DFT results

formula	space group	system	measured	method	remark	formation energy [eV/atom]
rhombohedral Fe3CrZr2	R-3m	-	-	HSE06	not the ground state; doubtful	0.03
rhombohedral SrLi4P2	R-3m	-	-	PET-OMat-S (machine-learned potential)	-	-0.85
tetragonal Ni5AgPtFe	P4/mmm	-	-	LDA	doubtful: it includes the strain energy of another functional's geometry	0.09
monoclinic Mo2ReS4SeTe	Cm	-	-	LDA	doubtful: it includes the strain energy of another functional's geometry	-0.68
rhombohedral Ga5In2Sb7	R3m	-	-	MACE-MPA-0 (machine-learned potential)	-	-0.13
orthorhombic Zn4MgSe4Te	Imm2	-	-	PBEsol	-	-0.71
tetragonal AgK2LiO2	I4/mmm	-	-	LDA	doubtful: it includes the strain energy of another functional's geometry	-1.22
hexagonal Al3NiMg2	P6_3/mmc	-	-	r2SCAN	-	-0.26
tetragonal AlCs2H5	P4/mmm	-	-	vdW-DF3-opt1	-	-0.35
tetragonal ReK2RbO4	I-4	-	-	HSE06	-	-1.65
orthorhombic Ni2LaAsN	Cmcm	-	-	optB86b-vdW	doubtful: it includes the strain energy of another functional's geometry	-0.85
CsRbH2S2	Pm	-	-	r²SCAN+SOC	-	-0.92
tetragonal GaInZr2	P4/mmm	-	-	PBEsol	-	-0.50
tetragonal TaVC2	P4mm	-	-	HSE06	doubtful: it includes the strain energy of another functional's geometry	-0.60
orthorhombic Zr2ScAg	Pmm2	-	-	SevenNet-l3i5 (machine-learned potential)	-	-0.14
tetragonal CuPdLa2	P4/mmm	-	-	r²SCAN+rVV10	doubtful: it includes the strain energy of another functional's geometry	-0.43
GaAl7P8	P3m1	-	-	r2SCAN	-	-0.71
tetragonal Ni2LuYSb2	P-4m2	(2,2) superlattice	-	SCAN	doubtful: it includes the strain energy of another functional's geometry	-0.99
orthorhombic Ta2AlScO8	Cmmm	-	-	MS1	-	-3.11
Mg2LiGaS4	I-42m	-	-	PBEsol	-	-1.23
orthorhombic MnPSe	Pmn2_1	-	-	optB86b-vdW	doubtful: it includes the strain energy of another functional's geometry	-0.44
stannite-type SnZnCu2Se4	-	-	SnZnCu2Se4 (I-4): formation enthalpy -392 kJ/mol (calorimetry of direct synthesis from the elements)	vdW-DF-cx	doubtful: it includes the strain energy of another functional's geometry	-0.28
tetragonal CoRh5	P4/mmm	-	-	optB88-vdW	doubtful: it includes the strain energy of another functional's geometry	0.05
CaNi2SiAs	I4mm	-	-	PBEsol	-	-0.73